Simulation summary

- Fe3Ni13 (space group P-6m2): r²SCAN V/N 10.8 Å^3/atom
- MnIrSi (space group Pnma): r²SCAN V/N 14.2 Å^3/atom
- delafossite CuFeO2: r²SCAN+U V/N 11.5 Å^3/atom [experimental value: volume = 11.41 Å³/atom (diffraction)]
- YGe3N3 (space group P1): r²SCAN V/N 15.8 Å^3/atom